DFT results

Calculations on tetragonal V4Fe5Ga (space group P4/mmm, no. 123) with GGA-PBEsol yield a volume of 11 Å3/atom.
With GGA-PBEsol, we obtain for triclinic Mg2MnN3 (space group P-1, no. 2) (under uniaxial strain of -3% in the [001] direction) a volume of 12 Å3/atom.
In the lab, unstrained Al2SiO5 (P-1) shows a volume of 9.17 Å³/atom (298 K, diffraction). With GGA-PBEsol, we obtain for kyanite (Al2SiO5) (space group P-1) (-2.4% biaxial strain in the (100) plane) a volume of 9 Å3/atom.
With GGA-PBEsol, we obtain for orthorhombic copper germanium sulfide (Cu2GeS3) (space group Imm2, no. 44) (+1% (001) biaxial strain) a volume of 18 Å3/atom.
When NaMnAsO4 (Pnma) is measured, the volume is 12.76 Å³/atom (diffraction). With GGA-PBEsol, we obtain for tetragonal NaMnAsO4 (space group I-4, no. 82) (all spins aligned parallel) a volume of 16 Å3/atom.
With r²SCAN, we obtain for Ta5WCo4 (space group P4/mmm) (at 3 GPa) a volume of 14 Å3/atom.
Calculations on monoclinic WPt2Se3Te3 (space group Cm, no. 8) (at 4 GPa) with rVV10 yield a volume of 23 Å3/atom.
With GGA-PBEsol, we obtain for HfAuMn (space group I4mm) (remark: not the ground state) a volume of 17 Å3/atom.
With PET-OMat-S+D3(BJ) (machine-learned potential), we obtain for trigonal WTi2S2Se4 (space group P3m1, no. 156) (-1% (0001) biaxial strain) a volume of 20 Å3/atom.
In the lab, SrPdSn3 (I4mm) shows a volume of 25.77 Å³/atom (diffraction). Calculations on tetragonal SrPdSn3 (space group I4mm, no. 107) with HSE yield a volume of 26 Å3/atom.
With r²SCAN, we obtain for NbMoF6 (space group Fm-3m) a volume of 17 Å3/atom.
Calculations on trigonal Zr3PtS6Se2 (space group P3m1, no. 156) (-3% (0001) biaxial strain) with r2SCAN+D3(BJ) yield a volume of 22 Å3/atom.
With PET-MAD-S 1.6 (machine-learned potential), we obtain for cesium sodium scandium chloride double perovskite (space group Fm-3m, no. 225) (+1% (001) biaxial strain) a volume of 29 Å3/atom.
Calculations on WTiSn2Se8 (space group C2/m) (+0.5% biaxial strain in the (001) plane) with GGA-PBEsol yield a volume of 25 Å3/atom.
With HSE, we obtain for monoclinic Ga5NPAs3 (space group Cm, no. 8) (at 6 GPa) a volume of 18 Å3/atom.
With r2SCAN-L, we obtain for tetragonal Zr3Ru2Pt (space group P4/mmm, no. 123) (+1% (001) biaxial strain) a volume of 18 Å3/atom.
With TPSS, we obtain for Sc2Au (space group I4/mmm) a volume of 21 Å3/atom.
Calculations on tetragonal MgCuZn2Se4 (space group I-42m, no. 121) with r²SCAN yield a volume of 23 Å3/atom.
Calculations on rhombohedral NiFe2TiO6 (space group R3, no. 146) with GGA-PBEsol yield a volume of 9 Å3/atom.
Calculations on Sn4P5N3 (space group R3) with PET-OMat-S (machine-learned potential) yield a volume of 18 Å3/atom.
Calculations on W6Mo3Cr3C7N5 (space group P1) with GGA-PBEsol yield a volume of 10 Å3/atom.
With MACE-MPA-0+D3(BJ) (machine-learned potential), we obtain for rhombohedral ordered In0.875Ga0.125P0.625Sb0.375 (space group R3m, no. 160) (+1.5% (0001) biaxial strain) a volume of 29 Å3/atom.
Experiment gives unstrained TaCo2 (Fd-3m) a volume of 12.59 Å³/atom (diffraction). Calculations on C14 TaCo2 (space group P63/mmc) (+1.5% uniaxial strain along [11-20]) with SevenNet-l3i5 (machine-learned potential) yield a volume of 13 Å3/atom.
Calculations on rhombohedral CsLaS2 (space group R-3m, no. 166) (+0.8% (11-20) biaxial strain) with r²SCAN yield a volume of 33 Å3/atom.